DFT results

Compound; Space group; Case; expt.; Functional; Result
PdLi₂H₄; I4/mmm; -; -; hybrid DFT (HSE06); computed band gap 2.18 eV
ZrNiNaO₄; Imma; -; -; DFT (r2SCAN); largest spin moment on one atom 0.990 μB
ZnAuLa₂; P4/mmm; -; -; DFT-PBE; "density 8.340 g/cm³; mean distance to the nearest neighbour 3.268 Å; lattice constant a 3.794 Å; lattice constant c 7.471 Å; mean distance from the Au site to its 8 nearest neighbours 3.270 Å"
cadmium aluminum selenide; Fd-3m; -; CdAl2Se4 (defect chalcopyrite, I-4): bulk modulus 52.1 GPa (second-order Birch-Murnaghan fit, high-pressure X-ray diffraction); PET-OMAD-S (machine-learned potential); bulk modulus 68 GPa
W2Se3S; Cm; -; -; DFT (LDA); computed smallest direct gap 1.355 eV
GeSi₅C₆; P3m1; on the lattice of SnSi5C6; -; GLLB-SC; hole mass (harmonic mean over directions) 0.590 m_e
Al₆As₅Sb; P3m1; -; -; HSE06@PBE; computed band gap 1.22 eV
hexagonal zirconium monophosphide; -; -; ZrP (Fm-3m): volume 18.30 Å³/atom (diffraction); RPBE; volume 19.0 Å³ per atom